Calculated properties

DFT (PBEsol) gives orthorhombic ordered Hf0.8Ti0.2B [Immm, orthorhombic] a formation energy of -0.38 eV atom⁻¹.
PET-OMAD-S (machine-learned potential) predicts that cubic zirconium mononitride [Fm-3m, cubic] (at 9 GPa) has a GH of 147.2 GPa, a Hill Young's modulus EH of 375.7 GPa, an elastic stiffness c11 of 619.4 GPa, an elastic stiffness c12 of 110.9 GPa, an elastic stiffness c44 of 100.3 GPa and a ν_VRH of 0.277. Experiment gives ZrN (Fm-3m) at ambient pressure a C44 of 138 GPa (295 K, neutron scattering) and a Poisson's ratio of 0.22 (sound velocity). Experiment gives ZrN (NaCl type, Fm-3m) at ambient pressure a shear modulus of 159 GPa. Experiment gives ZrN (fcc, Fm-3m) at ambient pressure a Young's modulus of 510 GPa. Experiment gives ZrN (rock salt, Fm-3m) at ambient pressure a C11 of 471 GPa and a C12 of 88 GPa.
DFT (PBE) gives a freestanding sheet of SnCdSeTe (on the lattice of SnGeSeTe) an average nearest-neighbor distance ⟨dNN⟩ of 2.737 Å, a separation of the outermost nuclei along the surface normal of 3.150 Å and a mean Cd-site bond distance (CN = 3) of 2.713 Å.
DFT (r2SCAN) gives rhombohedral Ag2Cr3NbO8 (silver chromium niobium oxide) [R-3m, rhombohedral] a maximum local spin moment of 2.940 μ_B.
GFN1-xTB (tight binding) gives wurtzite Si0.5Ge0.5 [P63mc, hexagonal] a volume per atom of 23.2 Å3/atom.
DFT-LDA predicts that cubic nickel antimonide [Fm-3m, cubic] has a density of electronic states g(E) within roughly 0.2 eV on either side of the Fermi level of 0.609 states/eV per atom, a mean Fermi speed of 9.174 10⁵ m/s and a ΔE relative to P63/mmc of 296.1 meV per atom.
DFT (PBE) predicts that triclinic In2PO5 [P-1, triclinic] (-1% biaxial strain in the (001) plane) has a hole effective mass mh* harmonically averaged over directions of 2.391 m_0.
DFT (PBEsol) predicts that a freestanding sheet of germanium monosulfide has a hole effective mass mh* harmonically averaged over directions of 0.185 m_0.
DFT (PBE) gives monoclinic Ca2WMoO8 (calcium tungsten molybdenum oxide) [C2, monoclinic] (-1.2% uniaxial strain along [010]) a unit cell dimension a of 11.46 Å, a b lattice parameter of 6.483 Å, a length of lattice vector c of 4.990 Å, a density of 4.757 g/cm³, an average nearest-neighbor distance ⟨dNN⟩ of 1.912 Å and a minimum distance from W to its nearest neighbors of 1.810 Å.
PBE+U gives orthorhombic AgCuVO3 (silver copper vanadium oxide) [Pnna, orthorhombic] a volume per atom of 11.5 Å3/atom.
r²SCAN+rVV10 predicts that 2H-WSe2 [P63/mmc] has a volume per atom of 20.7 Å3/atom. As measured, it has a volume of 20.26 Å³/atom (diffraction).
GW (G0W0@PBE) gives tetragonal ordered Mg0.5Zn0.5O [P4mm, tetragonal] a computed bandgap energy of 3.64 eV. In experiments on Mg0.5Zn0.5O (alloy), the band gap is 4.5 eV (film).